Simulation summary

crystal & symmetry & system & method & remark & formation energy from the elements [eV atom⁻¹] & expt. \\
\hline
tetragonal MgAgCsSe$_2$ & P$\bar{4}$m2 & - & DFT (r2SCAN) & - & -0.6 & - \\
triclinic AlGaAs$_2$ & P1 & P1 order & SevenNet-l3i5+D3(BJ) (machine-learned potential) & - & -0.4 & - \\
tetragonal AuPd & I4/mmm & - & DFT-PBEsol & doubtful: it includes the strain energy of another functional's geometry & -0.1 & - \\
tetragonal In$_2$Sc$_5$N$_7$ & I4/mmm & - & DFT-PBE & - & -1.2 & - \\
rhombohedral Nb$_4$TaN$_5$ & R$\bar{3}$m & - & DFT-PBEsol & - & -1.2 & - \\
orthorhombic Sn$_2$CuAg$_2$Pd$_3$ & Pmm2 & - & WC & doubtful: it includes the strain energy of another functional's geometry & -0.3 & - \\
trigonal RuTiHfN$_3$ & P3m1 & - & PET-OMAD-S (machine-learned potential) & - & -1.2 & - \\
HfSSe & C2/m & - & DFT (r2SCAN) & doubtful: it includes the strain energy of another functional's geometry & -1.7 & - \\
InYO3 & P3m1 & - & DFT-PBE & - & -2.4 & - \\
orthorhombic SnCu$_6$Ge & Pmm2 & - & PET-OMAD-S (machine-learned potential) & - & 0.0 & - \\
Co3Bi2P2 & C2/m & - & WC & - & 0.0 & - \\
rhombohedral ZrHfO$_4$ & R$\bar{3}$m & - & vdW-DF-cx & doubtful: it includes the strain energy of another functional's geometry & -3.6 & - \\
orthorhombic Te$_2$V$_2$O$_9$ & Fdd2 & - & DFT (r2SCAN) & doubtful: it includes the strain energy of another functional's geometry & -1.8 & - \\
tetragonal Pt$_2$YSi$_2$ & P4/nmm & - & MACE-MPA-0 (machine-learned potential) & - & -1.1 & - \\
wurtzite HgSe & P63mc & - & SCAN & doubtful: it includes the strain energy of another functional's geometry & -0.2 & HgSe (cubic, F-43m): formation enthalpy -59 kJ/mol \\
rhombohedral Ta$_3$Al$_3$N$_8$ & R$\bar{3}$m & - & PET-OMAD-S (machine-learned potential) & - & -1.2 & - \\
ferruccite (NaBF$_4$) & - & - & DFT-PBEsol & - & -3.0 & formation enthalpy -3.1865 eV/atom (298 K) \\
monoclinic RhSr$_4$SbO$_8$ & C2/m & - & DFT (r2SCAN) & - & -2.4 & - \\
MgSiO3 & Imm2 & started as Imm2 & SevenNet-0 (machine-learned potential) & - & -2.6 & MgSiO3 (Pbca): formation enthalpy -1546 kJ/mol (298.15 K, critical evaluation of calorimetric and phase-equilibrium data) \\
Heusler TaRu2Al & Fm-3m & - & DFT-PBEsol & - & -0.7 & - \\
hexagonal Hg$_3$Ba$_3$As$_2$P & P$\bar{6}$ & - & DFT (r2SCAN) & doubtful: it includes the strain energy of another functional's geometry & -0.8 & - \\
orthorhombic Ga$_3$In$_3$PAs$_5$ & Pmm2 & - & DFT (LDA) & doubtful: it includes the strain energy of another functional's geometry & -0.2 & - \\
monoclinic Zn$_4$Se$_3$O & Cm & - & WC & doubtful: it includes the strain energy of another functional's geometry & -0.7 & - \\
rhombohedral Al$_4$GaSb$_5$ & R3m & - & DFT-PBE & - & -0.2 & - \\
hexagonal SbB$_2$N$_3$ & P6$_3$/mmc & - & DFT (LDA) & doubtful: it includes the strain energy of another functional's geometry & 1.1 & - \\
trigonal GaCuSe$_2$ & P3m1 & - & MACE-MPA-0 (machine-learned potential) & - & -0.4 & GaCuSe2 (I-42d): formation enthalpy -316.6 kJ/mol \\
hexagonal WN & P$\bar{6}$m2 & - & DFT-PBEsol & - & -0.3 & formation enthalpy -24.5 kJ/mol (δ, WC-type, 298 K) \\
trigonal Mg$_4$S$_3$Te & P3m1 & - & MACE-MPA-0 (machine-learned potential) & - & -1.2 & - \\
cubic Ni$_6$RhLa$_4$Sb$_6$ & Im$\bar{3}$m & - & DFT-PBE & - & -0.6 & - \\
trigonal Bi$_3$Te$_2$Se & P3m1 & - & PET-MAD-S 1.6+D3(BJ) (machine-learned potential) & - & -0.3 & - \\
tetragonal KCu$_2$Se$_2$ & I4/mmm & - & DFT-PBEsol & - & -0.5 & - \\
monoclinic SnGeSb$_4$Se$_8$ & P2/m & - & rSCAN & doubtful: it includes the strain energy of another functional's geometry & -0.1 & - \\